Benchmark for Cu(C3H4O3N)2·2H2O (P-1)

Volume: measured: 9.14 Å³/atom (100 K, diffraction) | calculated: HSE06+D3(BJ) 9.104 Å³/atom; r2SCAN+rVV10 8.57 Å³/atom; r2SCAN+D3(BJ) 8.722 Å³/atom; rVV10 8.918 Å³/atom